Compound & Symmetry & Case & Theory & Remark & Result & experiment \\
\hline
Be1 C1 N2 & I$\bar{4}$m2, #119 & - & DFT-LDA & - & softest optical mode frequency at q = 0 (negative if unstable) 364.1 cm-1; ⟨ε$_∞$⟩ 3.783; long-wavelength refractive index n$_∞$ averaged over polarisation directions 1.945; refractive index difference n$_e$ − n$_o$ 0.721 & - \\
Ag1 Au1 Rb2 Te2 & P$\bar{6}$m2, #187 & - & HSE06 hybrid DFT & - & formation enthalpy -0.8 eV per atom & - \\
chalcopyrite MgSiP2 & I-42d & - & r2SCAN meta-GGA & - & average volume per atom 21 A^3/atom & volume = 20.65 Å³/atom (diffraction) \\
Al1 Cd1 Y1 & P6$_3$/mmc, #194 & - & WC & - & computed energy gap 0.0 eV & - \\
Ag2Au & I4/mmm & on the lattice of Pd2Au & OFR2 & - & computed energy gap 0.0 eV & - \\
Be1 Cu2 Se4 Sn1 & I$\bar{4}$, #82 & - & SevenNet-0 (machine-learned potential) & - & K$_0$ 62 GPa & - \\
Al1 C1 Sc2 Ti1 & P4/mmm, #123 & - & MACE-MPA-0 (machine-learned potential) & without LO-TO splitting & ω$_{max}$(Γ) 435 cm-1 & - \\
Cu2 V1 & P6/mmm, #191 & - & GGA-PBEsol & - & average volume per atom 12 A^3/atom & - \\
Ga3BP4 & P-4m2 & +1.5% biaxial strain in the (001) plane & DFT-LDA & without LO-TO splitting & ω$_{max}$(Γ) 626 cm-1 & - \\
SrCu2Te2 & I4/mmm & -1.2% uniaxial strain along [100] & BLYP & without LO-TO splitting & ω$_{max}$(Γ) 124 cm-1 & - \\
Ca4 Cl1 I1 N2 & R$\bar{3}$m, #166 & - & SevenNet-l3i5 (machine-learned potential) & without LO-TO splitting & ω$_{max}$(Γ) 402 cm-1 & - \\
Ba1 S4 Sr3 & P4/mmm, #123 & - & DFT-LDA & - & formation enthalpy -2.3 eV per atom & - \\
Au1 Ta1 & P4/mmm, #123 & - & HISS & - & average volume per atom 17 A^3/atom & - \\
Ga1 Ge1 Sb1 Se4 & R3m, #160 & - & r2SCAN+rVV10 & - & crystallographic density D$_x$ 5.696 g/cm³; average nearest-neighbour interatomic distance 2.646 angstrom; cell parameter a 3.859 angstrom; c 39.34 angstrom; average distance from the Ga site to its 6 nearest neighbors 2.652 angstrom & - \\
Br2 Ca1 Cl1 Sb1 Sr2 & P4/mmm, #123 & - & rMGGAC & doubtful: the run may have ended in a false, metastable or unconverged electronic or spin state & hole effective mass (harmonic mean over directions) 0.432 m0 & - \\
Cd3 O5 Sr2 & Immm, #71 & - & r2SCAN meta-GGA & - & density of states within about 0.2 eV of the Fermi energy 0.056 states/eV per atom & - \\
Ga2 Ge1 Te1 & I$\bar{4}$2d, #122 & under biaxial strain of +3% in the (001) plane & DFT-LDA & - & softest optical mode frequency at q = 0 (negative if unstable) 57.10 cm-1 & - \\
As2 Hf1 Ni2 & P$\bar{3}$m1, #164 & - & GGA-PBEsol & - & density of states within about 0.2 eV of the Fermi energy 0.568 states/eV per atom; C11 244.8 GPa; C12 133.0 GPa; C13 106.1 GPa; C33 226.2 GPa; C44 -12.37 GPa & - \\
Be1 Cu1 F4 & P2$_1$/c, #14 & - & r2SCAN meta-GGA & - & softest optical mode frequency at q = 0 (negative if unstable) -336.9 cm-1 & - \\
Hf2CSb & P63/mmc & - & r2SCAN meta-GGA & - & cell parameter a 3.424 angstrom; c 13.67 angstrom; crystallographic density D$_x$ 11.75 g/cm³; average nearest-neighbour interatomic distance 2.475 angstrom & - \\
Ag1 In2 Zr1 & P4/mmm, #123 & - & GGA-PBEsol & without LO-TO splitting & ω$_{max}$(Γ) 199 cm-1 & - \\
As2 Ba1 Ca1 & P$\bar{6}$m2, #187 & - & GGA-PBEsol & - & C44 28.73 GPa; Poisson's ratio (Voigt–Reuss–Hill average) 0.265; longitudinal sound velocity v$_l$ (polycrystalline) 4.103 km s⁻¹; transverse wave speed c$_T$ in a polycrystalline solid 2.321 km s⁻¹; elastic-constant Debye temperature T$_D$ 246.1 K & - \\
BaCa2P2 & P-3m1 & +1.5% uniaxial strain along [11-20] & rev-vdW-DF2 & - & computed energy gap 1.4 eV & - \\
ScPdF6 & P-1 & - & GGA-PBEsol & - & average volume per atom 14 A^3/atom & - \\
Au2 Si1 Te4 Zn1 & I$\bar{4}$2m, #121 & - & r2SCAN meta-GGA & - & formation enthalpy -0.1 eV per atom & - \\
Cu1 O2 Sc1 & C2/m, #12 & - & mBJ & - & median of the optical transition energies 6.250 eV & - \\
Cd2 Sn1 Te5 Zn2 & R3m, #160 & - & HSE06 hybrid DFT & - & average volume per atom 35 A^3/atom & - \\
As3 Ga6 P2 Sb1 & P$\bar{4}$m2, #115 & - & GFN1-xTB (tight binding) & - & softest optical mode frequency at q = 0 (negative if unstable) 30.67 cm-1 & - \\
Sb2 Sc3 Se1 & Immm, #71 & - & PET-OMAD-S (machine-learned potential) & without LO-TO splitting & ω$_{max}$(Γ) 250 cm-1 & - \\
Co2 Nb1 Si2 Ta1 & P$\bar{4}$m2, #115 & - & r2SCAN+rVV10 & - & computed energy gap 1.2 eV & - \\
K2SCl6 & Fm-3m & - & PET-MAD-S 1.6 (machine-learned potential) & - & isotropic shear modulus μ (Hill approximation) 10.84 GPa; isotropic Young's modulus in the Voigt–Reuss–Hill (VRH) scheme 26.91 GPa; C11 27.43 GPa; C12 12.30 GPa; C44 13.79 GPa; Poisson's ratio (Voigt–Reuss–Hill average) 0.241 & - \\
Pt1 Ru1 & P4/mmm, #123 & - & SevenNet-0 (machine-learned potential) & without LO-TO splitting & ω$_{max}$(Γ) 61 cm-1 & - \\